Simulation summary

| compound | symmetry | system | method | remark | result | measured |
|---|---|---|---|---|---|---|
| FeGa₃Ir₂ | P4/mmm, tetragonal | keeping the FeCo₂Ga₃ lattice | HSE | - | average DOS within approximately ±0.2 eV of the Fermi level 0.145 states/eV per atom; isotropic shear modulus μ (Hill approximation) 162.0 GPa; polycrystalline Young's modulus (Hill) 423.6 GPa; single-crystal elastic constant C11 577.8 GPa; single-crystal elastic constant C12 255.1 GPa; single-crystal elastic constant C13 265.7 GPa | - |
| Nb₄S₅Se₃ | P3m1, trigonal | - | OFR2 | doubtful: it includes the strain energy of another functional's geometry | E_rel (reference: Cm ordering, 58% unlike pairs) 1.755 meV/atom | - |
| GeSnTe₃ | P-31m, trigonal | ε_biax = -3% in the (0001) plane, all other strains zero | optB88-vdW | - | average DOS within approximately ±0.2 eV of the Fermi level 0.371 states/eV per atom; strain energy per atom 15.39 meV/atom; direction-averaged in-plane stress σip (positive for tension) -2.672 GPa | - |
| BaCaHf2O6 | Pmm2 | - | vdW-DF-cx | doubtful | hole effective mass (harmonic mean over directions) 1.605 m0 | - |
| Ti₂W₅ | C2/m, monoclinic | +0.8% axial strain in the [010] direction | r²SCAN | - | cell parameter a 10.01 Å; lattice parameter b 3.199 Å; unit cell dimension c 7.084 Å; ρ 15.01 g/cc; mean NN distance 2.715 Å; smallest first-neighbour distance of titanium 2.747 Å | - |
| CoNi | C2/m, monoclinic | - | DFT-LDA | - | average DOS within approximately ±0.2 eV of the Fermi level 1.121 states/eV per atom; Fermi velocity averaged over the Fermi surface 2.629 10⁵ m/s; near-EF spin polarization -71.31 %; maximum spin magnetic moment on a single atom 1.639 μ_B | CoNi (alloy, Fm-3m): ordered moment = 1.8 μB (for Co, neutron diffuse scattering) |
| CdGaPSe | R3m, rhombohedral | - | GGA-PBEsol | - | hole effective mass (harmonic mean over directions) 0.154 m0 | - |
| SrLaZnNbO6 | P1 | - | WC | - | calculated energy gap 3.30 eV | - |
| AgGaMg₂O₃Se | Cm, monoclinic | - | GGA-PBEsol | - | E_f -1.63 eV per atom | - |
| In₂PdPt₃ | P4/mmm, tetragonal | - | DFT-LDA | - | E_f -0.28 eV per atom | - |
| Hf5As4 | I4/m | - | r²SCAN | - | calculated energy gap 0.00 eV | - |
| TaCoNiAl5 | Pmm2 | - | r2SCAN+rVV10 | - | calculated energy gap 0.00 eV | - |
| Mo₂S₃ (dimolybdenum trisulfide) | P2₁/m, monoclinic | biaxial ε∥ = +2.25%, (001) plane | r²SCAN | - | strain energy per atom 8.683 meV/atom; direction-averaged in-plane stress σip (positive for tension) 3.849 GPa | - |
| Co₈Mn₄Ta₃V | Pm-3m, cubic | biaxial ε∥ = +1.5%, (111) plane | GGA-PBEsol | - | net magnetization 1.45 μB/atom | - |
| Sn9Si7 | P3m1 | -0.75% biaxial strain in the (0001) plane | TASK | - | calculated energy gap 0.00 eV | - |
| Mo₄Nb₂Ta₃ | P-3m1, trigonal | keeping the Nb₂W₃Mo₄ lattice | HSE | - | calculated energy gap 0.00 eV | - |
| F₃K₃O₃Te | R3, rhombohedral | - | HSE | - | calculated direct band gap 4.748 eV | - |
| PbPdBN | P4/nmm | - | GGA-PBEsol | - | average DOS within approximately ±0.2 eV of the Fermi level 0.142 states/eV per atom | - |
| O₄SnV | Pmc2₁, orthorhombic | - | r2SCAN-L | - | electron band mass 2.00 m0 | - |
| C₃Nb₂Ru₂ | C2/m, monoclinic | biaxial ε∥ = +1%, (010) plane | r²SCAN | - | average DOS within approximately ±0.2 eV of the Fermi level 0.367 states/eV per atom; strain energy per atom 2.669 meV/atom; direction-averaged in-plane stress σip (positive for tension) 3.618 GPa | - |
| CGaTa₂ MAX phase | P6₃/mmc, hexagonal | - | GGA-PBEsol | - | volume per atom 14.0 Å3/atom | - |
| BaCu₂EuF₂Se₂ | P4mm, tetragonal | - | GGA-PBEsol | - | cell parameter a 4.064 Å; unit cell dimension c 8.837 Å; ρ 6.967 g/cc; mean NN distance 2.495 Å | - |
| Al2S3 | I41md | - | PET-OMAD-S (machine-learned potential) | - | single-crystal elastic constant C44 21.65 GPa; Poisson's ratio νH in the Hill approximation 0.221; speed of sound (longitudinal, polycrystalline) 5.282 km/s; vt (polycrystal) 3.162 km/s; Debye temperature ΘD from the average sound velocity 363.1 K | - |
| RhSn4 | P3121 | +2% biaxial strain in the (11-20) plane | DFT-LDA | - | average DOS within approximately ±0.4 eV of the Fermi level 0.353 states/eV per atom | - |